Simulation summary

Bi2PoSe2 (space group R3m)
functional: LDA (VWN)
calculated Eg (direct): 0.410 eV

CdF2 (space group P42/mnm)
functional: HSEsol+SOC
calculated Eg (direct): 4.818 eV
observed: CdF2 (Fm-3m): smallest direct gap 8.4 eV

potassium palladium telluride K2Pd3Te4 (space group Fmmm)
functional: HSEsol
calculated Eg (direct): 1.098 eV

yttrium scandium indium nitride Y3Sc2InN6 (space group C2/m), (100) surface plane, film thickness 10.0 Å
functional: HSE06
calculated Eg (direct): 1.694 eV

francium copper oxide FrCuO (space group Cmcm), (100) surface plane, film thickness 6.1 Å
functional: MS0
calculated Eg (direct): 0.958 eV

Cs3ClBr2(10-10) surface (space group P-3m1), film thickness 17.4 Å
functional: LDA
calculated Eg (direct): 3.598 eV

dicalcium nitride hydride (Ca2NH) (space group R-3m), (11-20) surface plane, film thickness 10.6 Å
functional: BEEF-vdW
calculated Eg (direct): 1.086 eV

In2TeS4(100) surface (space group I4/m), film thickness 10.9 Å
functional: HSE06
calculated Eg (direct): 2.488 eV

Sn2ZrS2Se4 (space group C2/m)
functional: mTASK
calculated Eg (direct): 1.641 eV

CuBO2(110) surface (space group I-42d), film thickness 12.2 Å
functional: r²SCAN+D3(BJ)-ATM
calculated Eg (direct): 1.420 eV

HgCsBrI2(001) surface (space group P2_1/m), film thickness 8.2 Å
functional: HSE06
calculated Eg (direct): 3.483 eV

lithium metaplumbate (Li2PbO3) (space group C2/c)
functional: LDA
calculated Eg (direct): 1.282 eV

indium tin bromide InSnBr3 (space group R3c), (11-20) surface plane, film thickness 4.0 Å
functional: HSE06
calculated Eg (direct): 3.760 eV

magnesium mercury oxide MgHgO2 (space group C2/c)
functional: PBEsol
calculated Eg (direct): 2.355 eV

CsIF (space group I4/mmm)
functional: HISS
calculated Eg (direct): 3.446 eV

rubidium potassium silver telluride RbKAg2Te2 (space group P-3m1), (11-20) surface plane, film thickness 9.5 Å
functional: HSE06
calculated Eg (direct): 2.308 eV

strontium bismuth bromide Sr4BiBr5 (space group C2/m), (100) surface plane, film thickness 9.2 Å
functional: HISS+SOC
calculated Eg (direct): 2.002 eV

potassium bismuth disulfide (KBiS2) (space group P-3m1)
functional: HSE06
calculated Eg (direct): 2.458 eV
observed: KBiS2 (alloy, Fm-3m): band gap 1.23 eV (diffuse reflectance)

Ra2GeO4(100) surface (space group I4/mmm), film thickness 10.1 Å
functional: HSE06
calculated Eg (direct): 2.559 eV

magnesium zirconium oxide Mg2ZrO4 (space group C2/m), (010) surface plane, film thickness 5.0 Å
functional: optB86b-vdW
calculated Eg (direct): 0.695 eV

RbSr2TaO5 (space group Immm), (100) surface, 8.0 Å film
functional: optB86b-vdW
calculated Eg (direct): 1.999 eV

SrPO3F (space group P21/c), (001) surface, 3.4 Å film
functional: r2SCAN
calculated Eg (direct): 5.545 eV

InGa2Sb3 (space group Cmc21), (010) surface, 11.4 Å film
functional: TASK
calculated Eg (direct): 1.085 eV

rubidium cadmium zinc sulfide Rb2CdZn2S4 (space group C2/m), (010) surface plane, film thickness 5.8 Å
functional: LDA
calculated Eg (direct): 0.543 eV